Ta2As2P (space group Cm)
functional: r2SCAN+SOC
remark: doubtful: it includes the strain energy of another functional's geometry
E<sub>f</sub>: -0.50 eV atom⁻¹

BaPbTi<sub>2</sub>O<sub>6</sub> (space group Pmm2), in the unit cell of BaPbSn<sub>2</sub>O<sub>6</sub>
functional: r2SCAN
orientationally averaged effective hole mass (harmonic average): 1.161 m_e

C14H16N2S6 (space group P-1), at 4 GPa
functional: TM
electron effective mass m*: 1.44 m_e

TlMnOSe (space group P4/nmm)
functional: r2SCAN+rVV10
DOS near E<sub>F</sub> (about ±0.2 eV): 0.472 states/eV per atom
degree of spin polarisation around E<sub>F</sub>: 81.00 %
largest atomic spin magnetic moment: 4.094 Bohr magnetons

C<sub>2</sub>H<sub>6</sub>Cu (space group P2<sub>1</sub>/c)
functional: r2SCAN+D3(BJ)
average volume per atom: 7.7 Å3/atom

Ga7N5P2 (space group R3m)
functional: PET-OMat-S (machine-learned potential)
average volume per atom: 14.0 Å3/atom

wurtzite cadmium monoxide, +1% [11-20] uniaxial strain
functional: PBEsol
average volume per atom: 16.2 Å3/atom
experimental value: unstrained CdO (Fm-3m): volume 12.94 Å³/atom (diffraction)

TlCaSbBr<sub>6</sub> (space group P312)
functional: PBEsol
lowest zone-center optical phonon frequency (negative if imaginary): 15.03 cm-1
orientationally averaged electronic relative permittivity ε<sub>r</sub>,∞: 4.351
long-wavelength refractive index n<sub>∞</sub> averaged over polarisation directions: 2.086

FePd<sub>6</sub>Ir (space group P4/mmm)
functional: PBEsol+SOC
DOS near E<sub>F</sub> (about ±0.2 eV): 1.214 states/eV per atom
largest atomic spin magnetic moment: 3.226 Bohr magnetons
largest single-atom μ<sub>orb</sub> (magnitude): 0.030 Bohr magnetons

CdHg2ZnS4 (space group Ama2)
functional: HSE06
average volume per atom: 24.3 Å3/atom

Zr3ZnN2 (space group P63/mmc)
functional: PET-MAD-S 1.6 (machine-learned potential)
elastic stiffness constant C<sub>44</sub>: 82.99 GPa
Poisson's ratio (Hill): 0.255
speed of sound (longitudinal, polycrystalline): 6.282 km/s
transverse sound velocity v<sub>t</sub> of the polycrystalline aggregate: 3.603 km/s
Debye temperature from elastic wave velocities: 486.3 K

In6WO12 (space group R-3), on the lattice of Tl6WO12
functional: evGW0@PBEsol
theoretical bandgap: 2.00 eV

trigonal Mg6SSeTe4 (space group P3m1), shear strain of +1.12% between the [0001] and [11-20] directions
functional: HSE06
electron effective mass m*: 0.25 m_e

IrCoAl<sub>2</sub> (space group P4/mmm)
functional: r2SCAN+SOC
DOS near E<sub>F</sub> (about ±0.2 eV): 0.209 states/eV per atom
largest atomic spin magnetic moment: 0.621 Bohr magnetons
largest single-atom μ<sub>orb</sub> (magnitude): 0.019 Bohr magnetons

In<sub>7</sub>GaP<sub>5</sub>Sb<sub>3</sub> (space group R3m), biaxial ε<sub>∥</sub> = -0.75%, (0001) plane
functional: HSE06
energy difference ΔE with respect to the unstrained lattice: 1.279 meV atom⁻¹
average in-plane stress (tensile positive): -0.976 GPa

CeBiTe (space group P4/nmm)
functional: PBEsol
magnetization M: 0.23 μB per atom

Mn<sub>4</sub>Co<sub>3</sub>Fe (space group P4/mmm)
functional: PBEsol
elastic stiffness constant C<sub>44</sub>: 155.1 GPa
Poisson's ratio (Hill): 0.293
speed of sound (longitudinal, polycrystalline): 6.626 km/s
transverse sound velocity v<sub>t</sub> of the polycrystalline aggregate: 3.586 km/s
Debye temperature from elastic wave velocities: 536.0 K

Hf2Ti2Al3 (space group P6/mmm), +1.5% uniaxial strain along [1-100]
functional: r2SCAN
strain averaged over the two transverse directions: -0.275 %

WTi2S2Se4 (space group P3m1), -2% biaxial strain in the (0001) plane
functional: r2SCAN+D3(BJ)
energy difference ΔE with respect to the unstrained lattice: 11.99 meV atom⁻¹
average in-plane stress (tensile positive): -4.538 GPa

AuPt<sub>2</sub>CoGe<sub>2</sub> (space group P-6m2)
functional: MACE-MPA-0 (machine-learned potential)
lowest zone-center optical phonon frequency (negative if imaginary): -90.42 cm-1

W6S3O (space group Amm2)
functional: GFN1-xTB (tight binding)
remark: doubtful: it relaxed to a cell whose proportions differ from the given one's by over 8%
theoretical bandgap: 0.00 eV

Pb<sub>3</sub>Sn<sub>2</sub>SeTe<sub>4</sub> (space group Imm2)
functional: LDA
theoretical bandgap: 0.28 eV

Ta<sub>2</sub>Ag<sub>9</sub>Ni (space group P4/mmm)
functional: r2SCAN
remark: doubtful
magnetization M: 0.36 μB per atom

La2Zr2O7 (space group Fd-3m)
functional: HSE06
lattice parameter a: 10.78 angstrom
density: 6.064 g/cm3
mean NN distance: 2.163 angstrom
shortest Zr–neighbor distance in the first coordination shell: 2.099 angstrom
distance from Zr to its farthest first-shell neighbor: 2.099 angstrom
experimental value: a = 10.805 Å (pyrochlore), density 5940 kg/m³, or 5.94 g/cm³